| Formula | Symmetry | System | Functional | Remark | Result | measured |
|---|---|---|---|---|---|---|
| ordered Si0.75Ge0.25 | No. 9 | - | PET-OMAD-S (machine-learned potential) | - | volume 18.6 Å³ per atom | - |
| beta-PbO | No. 57 | 2D slab, 1 layer | DFT-LDA | - | ionization potential 5.06 eV | - |
| Heusler Ni2MnSn | - | - | DFT (PBE) | - | energy of formation -0.16 eV per atom | formation enthalpy = -119 kJ/mol (give or take 0.03, by high-temperature direct reaction calorimetry) |
| ZnTa3Ga | No. 65 | - | DFT (PBEsol) | - | computed band gap 0.00 eV | - |
| ordered Mg0.5Zn0.5O | No. 115 | neutral Mg vacancy, 32-atom cell, from the pure elements | optB88-vdW | doubtful: it includes the strain energy of another functional's geometry | defect formation energy 8.93 eV | - |
| Sc3Ga2AlN6 | No. 8 | S atom occupying a N lattice site (site 4 of 6), 1 in 18 | r2SCAN meta-GGA | - | net spin moment of the cell 0.926 μB; largest spin moment on one atom 0.098 μB | - |
| NaLi2N3O6 | No. 44 | - | DFT (PBEsol) | - | energy of formation -0.97 eV per atom | - |
| W2Co5Mo | No. 65 | - | DFT (PBEsol) | - | energy of formation 0.03 eV per atom | - |
| HfZrTaSe6 | - | 2D slab | DFT (PBE) | - | density of states within about 0.4 eV of the Fermi level 0.322 states/eV per atom | - |
| rock salt NiO(110) surface | - | 7.2 Å film | optB86b-vdW | doubtful: it includes the strain energy of another functional's geometry | surface energy 1.14 J/m² | - |
| Ca | - | (110) film, about 14 Å thick | DFT (PBEsol) | - | lattice constant a 3.857 Å; lattice constant b 5.455 Å; mean distance to the nearest neighbour 3.792 Å; height between the outermost atoms 11.41 Å | - |
| ordered Sn0.5Ge0.5(110) surface | No. 216 | 8.6 Å film, hydrogen-capped | DFT (PBEsol) | - | electron affinity 3.78 eV | - |
| Na2CdPb | No. 216 | - | DFT (PBE) | - | density of states within about 0.2 eV of the Fermi level 0.220 states/eV per atom; mean Fermi velocity 6.871 10⁵ m/s | - |
| CaPbB4C4 | No. 97 | neutral native Ca interstitial, 40-atom cell, from the pure elements | PET-MAD-S 1.6 (machine-learned potential) | - | defect formation energy 1.57 eV | - |
| FeB-type YNi(010) surface | No. 62 | 6.1 Å film | DFT (PBE) | - | work function 3.43 eV | - |
| ordered In0.5Ga0.5S | No. 160 | 2D slab, 3 layers | r²SCAN+D3(BJ) | - | cleavage energy 0.29 J/m² | - |
| RuIr3O8 | No. 65 | - | DFT (PBE) | - | density of states within about 0.4 eV of the Fermi level 0.493 states/eV per atom | - |
| YAl2N3 | P-3m1 | (10-10) surface, 8.1 Å film | BLYP | doubtful: it includes the strain energy of another functional's geometry | surface energy 2.11 J/m² | - |
| Cs4ZnHgCl8 | Pm | - | DFT (PBEsol) | - | mean distance from Hg to its 4 nearest neighbours 2.494 Å; mean distance from Zn to its 4 nearest neighbours 2.263 Å | - |
| Fe2AsI | P-6m2 | (11-20) surface, 5.6 Å film | DFT (PBEsol) | - | mean distance to the nearest neighbour 2.355 Å; distance between the film's outermost nuclei 5.767 Å; shortest distance between two atoms 2.120 Å | - |
| RuAl2(10-10) surface | No. 164 | 4.9 Å film | PET-OMat-S (machine-learned potential) | - | surface energy 1.48 J/m² | - |
| MnCo2Ni | No. 25 | - | SevenNet-0 (machine-learned potential) | - | volume 10.9 Å³ per atom | - |
| ordered Ge0.5Si2.5N4 | No. 82 | neutral Ge on the Si site (site 2 of 2), 28-atom cell, from the pure elements | PET-OMat-S (machine-learned potential) | - | defect formation energy 2.25 eV | - |
| PdTe2(001) surface | No. 205 | 10.2 Å film | r2SCAN meta-GGA | doubtful: it includes the strain energy of another functional's geometry | surface energy 0.28 J/m² | - |
| W2MoS5Se | Cm | sheet, 1 layer | PBE+D3(BJ) | - | computed band gap 1.80 eV | - |
| ordered BaSn0.5Ge2.5 | No. 38 | - | PET-OMAD-S (machine-learned potential) | - | volume 25.7 Å³ per atom | - |
| Bi3Sb3SeS2Te6 | - | 2D slab | DFT (PBE) | doubtful | ionization potential 4.90 eV | - |
| Ga2AlBAs4 | No. 156 | - | r2SCAN meta-GGA | doubtful: it includes the strain energy of another functional's geometry | energy of formation -0.24 eV per atom | - |
| Hf2SnSiO8 | No. 6 | - | DFT (PBEsol) | - | mean distance from Sn to its 6 nearest neighbours 2.059 Å; mean distance from Si to its 6 nearest neighbours 1.869 Å | - |
| LaAgOS | P4/nmm | (100) surface, 8.2 Å film | PBE+D3(BJ) | - | computed smallest direct gap 1.374 eV | - |
| Nb2CrFe | P4/mmm | (110) surface, 8.6 Å film | DFT (PBE) | - | net moment 0.35 μB per atom | - |
| zinc blende InSb(110) surface | - | 9.4 Å film | PET-OMat-S+D3(BJ) (machine-learned potential) | - | surface energy 0.53 J/m² | - |